formula  symmetry  system  theory  remark  result  experimental value
rock-salt ScSe  Fm-3m  -  DFT (r2SCAN)  -  enthalpy of formation -1.82 eV/atom  -
GeRu2O6  P-31m  -  SCAN  doubtful: the run may have ended in a false, metastable or unconverged electronic or spin state  DOS near EF (about ±0.2 eV) 0.809 states/eV per atom; maximum spin magnetic moment on a single atom 0.000 μB  -
Mn3ZnS2Te2  R3m, No. 160  keeping the Cd3ZnS2Te2 lattice  DFT (r2SCAN)  -  calculated band gap Eg 0.44 eV  -
Sr2Cu  I4/mcm  on the lattice of Sr2Au  DFT (r2SCAN)  -  mean nearest-neighbour (NN) spacing 3.341 Å; Cu-site bond length averaged over the 10 nearest neighbours 3.408 Å  -
InGa2AlSb4  Amm2  -  MACE-MPA-0 (machine-learned potential)  -  lowest Γ-point phonon frequency excluding acoustic modes (imaginary reported as negative) 41.51 1/cm  -
MgZnGeSiP4  I-4, No. 82  -  r2SCAN+D3(BJ)-ATM  -  hole effective mass (harmonic mean over directions) 0.342 m0; maximum zone-centre vibrational frequency of the computational cell 467.7 1/cm; alloy formation enthalpy from the I-4 parent compounds Zn2GeSiP4 and Mg2GeSiP4 17.57 meV per atom  -
Y2PTe  R-3m  -  DFT (PBEsol)  -  elastic constant C13 55.57 GPa; elastic constant C33 127.0 GPa; elastic constant C44 65.89 GPa; orientationally averaged unscreened plasma frequency 3.995 eV; in-plane Drude plasma frequency 4.508 eV; intraband plasma frequency ωp (E ∥ c) 2.691 eV  -
NiTe2  Pa-3, No. 205  -  DFT (PBEsol)  -  volume per atom 21.0 A^3/atom  NiTe2 (P-3m1): volume = 22.94 Å³/atom (diffraction)
MgB2GeN4  I-42m, No. 121  uniaxial strain ε = -2.4% along [100]  HISS  -  calculated Eg (direct) 5.266 eV  -
BaPdZn2  R-3m, No. 166  -  hybrid DFT (HSE06)  -  lowest Γ-point phonon frequency excluding acoustic modes (imaginary reported as negative) 46.79 1/cm  -
CrMoNi8  P4/m  -  WC  -  DOS near EF (about ±0.4 eV) 1.224 states/eV per atom  -
Mg2TiCu  I4/mmm, No. 139  -  DFT (r2SCAN)  -  calculated band gap Eg 0.00 eV  -
SrZn2P2  I4/mmm, No. 139  -  hybrid DFT (HSE06)  -  crystal density 4.603 g/cm3; mean nearest-neighbour (NN) spacing 2.638 Å; unit-cell parameter a 3.945 Å; lattice parameter c 12.99 Å; Zn-site bond length averaged over the 4 nearest neighbours 2.473 Å  -
BaY2O4  Fd-3m, No. 227  -  PET-OMat-S (machine-learned potential)  without LO-TO splitting  highest optical phonon frequency at Γ 540 1/cm  -
CsRb2KH4  Cmmm, No. 65  -  AM05  -  enthalpy of formation -0.13 eV/atom  -
Ni3C  R-3c  -  MS-B86bl  -  DOS near EF (about ±0.4 eV) 0.613 states/eV per atom  -
Cu3ZnO4  P-43m, No. 215  -  DFT (PBEsol)  -  DOS near EF (about ±0.4 eV) 0.935 states/eV per atom; G_VRH 22.80 GPa; Hill-averaged Young's modulus 65.15 GPa; elastic constant C11 165.0 GPa; elastic constant C12 146.9 GPa; elastic constant C44 41.55 GPa  -
MgTiSe3  R-3, No. 148  -  DFT (r2SCAN)  -  lowest Γ-point phonon frequency excluding acoustic modes (imaginary reported as negative) 66.11 1/cm  -
GaB2  P6/mmm, No. 191  -  DFT (LDA)  -  calculated band gap Eg 0.00 eV  -
RbClF2  C2/m  -  DFT (r2SCAN)  doubtful  hole effective mass (harmonic mean over directions) 5.890 m0  -
TaTi3CN3  P4mm, No. 99  -  PET-OMat-S (machine-learned potential)  -  enthalpy of formation -1.41 eV/atom  -
TiMoCo6  P4/mmm, No. 123  -  BLYP  -  DOS near EF (about ±0.2 eV) 0.921 states/eV per atom  -
LuCoIn5  P4/mmm  -  vdW-DF-C09  -  enthalpy of formation -0.20 eV/atom  -
Mo3AlNi2  P3m1, No. 156  -  PET-OMat-S (machine-learned potential)  -  lowest Γ-point phonon frequency excluding acoustic modes (imaginary reported as negative) -65.37 1/cm  -